Simulation summary

formula, symmetry, case, method, remark, result, experimental value
LiMoO3, P-1, -, HSE06 hybrid DFT, -, theoretical minimum direct energy gap 2.23 eV; theoretical E_g^SOC 2.21 eV, -
Ta3BiO9, "Pnma, no. 62", -, HSE06 hybrid DFT, -, theoretical minimum direct energy gap 4.14 eV; theoretical E_g^SOC 4.00 eV, -
Cu2Li2SiTe3Se, "Pmn21, no. 31", -, HSE06 hybrid DFT, -, theoretical minimum direct energy gap 1.82 eV, -
ZnErTlS3, "Cmcm, no. 63", -, HSE06 hybrid DFT, 4f levels left out, theoretical minimum direct energy gap 3.21 eV; theoretical E_g^SOC 2.89 eV, -
Sn5Cu3Ir2Hf4Sc, "C2, no. 5", -, HSE06 hybrid DFT, -, theoretical minimum direct energy gap 0.62 eV; theoretical E_g^SOC 0.22 eV, -
Cs3Ca2F7, I4/mmm, -, HSE06 hybrid DFT, -, theoretical minimum direct energy gap 8.59 eV, -
CuK2Fr3Sb2, "R-3m, no. 166", -, HSE06 hybrid DFT, -, theoretical minimum direct energy gap 1.79 eV; theoretical E_g^SOC 1.25 eV, -
Sn4Se3S, "R3m, no. 160", -, HSE06 hybrid DFT, -, theoretical minimum direct energy gap 0.65 eV; theoretical E_g^SOC 0.46 eV; crystallographic density D_x 5.44 g/cm3; E_compound − E_competing phases 48 meV atom⁻¹, "Sn4Se3S (alloy, Pnma): band gap = 0.99 eV (77 K)"
AlZnPS, "P3m1, no. 156", -, HSEsol, -, theoretical minimum direct energy gap 2.94 eV; crystallographic density D_x 3.26 g/cm3; E_compound − E_competing phases 0 meV atom⁻¹, -
YTlS2, "R-3m, no. 166", -, HSE06 hybrid DFT, -, theoretical minimum direct energy gap 3.25 eV; theoretical E_g^SOC 1.92 eV, -
TlCdO3H2F, "P21, no. 4", -, HSE06+D3, -, theoretical minimum direct energy gap 2.33 eV; theoretical E_g^SOC 2.28 eV; crystallographic density D_x 7.16 g/cm3; E_compound − E_competing phases 5 meV atom⁻¹, -
Y3Ba4H17, "R-3, no. 148", -, HSE06 hybrid DFT, -, theoretical minimum direct energy gap 3.89 eV; theoretical E_g^SOC 3.89 eV, -
ScBiO4, "Cmmm, no. 65", -, HSE06 hybrid DFT, -, theoretical minimum direct energy gap 1.80 eV, -
BaO3, "P-421m, no. 113", -, HSE06 hybrid DFT, -, theoretical minimum direct energy gap 4.33 eV; theoretical E_g^SOC 4.28 eV, -
iridium trifluoride, "R-3c, no. 167", -, HSE06 hybrid DFT, -, theoretical minimum direct energy gap 3.45 eV, -
ZnGeSe3, "P2221, no. 17", -, r2SCAN meta-GGA, -, theoretical minimum direct energy gap 1.82 eV, -
Ti2YRbO6, "P4/mmm, no. 123", -, HSE06 hybrid DFT, -, theoretical minimum direct energy gap 4.29 eV, -
V4HfO12, "R3c, no. 161", -, HSE06 hybrid DFT, -, theoretical minimum direct energy gap 3.42 eV; crystallographic density D_x 3.40 g/cm3; E_compound − E_competing phases 43 meV atom⁻¹, -
Fe2MnMg2H10, "P1, no. 1", -, HSE06 hybrid DFT, -, theoretical minimum direct energy gap 3.30 eV, -
Ir2Ba3O9, "P-3m1, no. 164", -, HSE06 hybrid DFT, -, theoretical minimum direct energy gap 2.05 eV; crystallographic density D_x 7.62 g/cm3; E_compound − E_competing phases 27 meV atom⁻¹, -
NbMg2Li3O6, "Fddd, no. 70", -, HSE06 hybrid DFT, -, theoretical minimum direct energy gap 5.42 eV; theoretical E_g^SOC 5.41 eV; crystallographic density D_x 3.82 g/cm3; E_compound − E_competing phases 20 meV atom⁻¹, -
ZrPd2Ba4O8, "Immm, no. 71", -, HSE06 hybrid DFT, -, theoretical minimum direct energy gap 2.22 eV; theoretical E_g^SOC 1.75 eV; crystallographic density D_x 6.65 g/cm3; E_compound − E_competing phases 29 meV atom⁻¹, -
TaCuS3, "P-1, no. 2", -, HSE06 hybrid DFT, -, theoretical minimum direct energy gap 1.10 eV, TaCuS3 (Pnma): band gap = 1.24 eV (photoluminescence)
Cs2Zn25Te26, P-4m2, -, HSE06 hybrid DFT, -, theoretical minimum direct energy gap 1.72 eV, -
TiNaKGeO5, "Cmme, no. 67", -, HSE06 hybrid DFT, -, theoretical minimum direct energy gap 5.27 eV; theoretical E_g^SOC 5.13 eV, -
Be4Sr3BaF16, "P1, no. 1", -, HSE06 hybrid DFT, -, theoretical minimum direct energy gap 9.96 eV, -
V3Pb4AgO12, "P-3, no. 147", -, HSE06 hybrid DFT, -, theoretical minimum direct energy gap 4.04 eV; crystallographic density D_x 6.41 g/cm3; E_compound − E_competing phases -16 meV atom⁻¹, -
Hf3Zn8Mg24Li4O40, "P1, no. 1", -, HSE06 hybrid DFT, -, theoretical minimum direct energy gap 4.89 eV, -
Th3GeO8, I-42m, -, HSE06 hybrid DFT, -, theoretical minimum direct energy gap 6.15 eV; theoretical E_g^SOC 5.64 eV; crystallographic density D_x 8.83 g/cm3; E_compound − E_competing phases 80 meV atom⁻¹, -
InGaS3, Cmc21, -, HSE06 hybrid DFT, -, theoretical minimum direct energy gap 2.74 eV; theoretical E_g^SOC 2.58 eV, InGaS3 (P61): band gap = 2.73 eV (imaging spectroscopic ellipsometry)
BiO2, C2/c, -, HSE06 hybrid DFT, -, theoretical minimum direct energy gap 2.42 eV; theoretical E_g^SOC 2.34 eV, "optical gap = 2.0 eV (monoclinic, powder, UV-Vis diffuse reflectance), optical gap = 2.0 eV (at an unstated temperature)"
In2Ag2Te3Se, "P-4, no. 81", non-spin-polarized, r2SCAN+rVV10, -, theoretical minimum direct energy gap 0.40 eV, -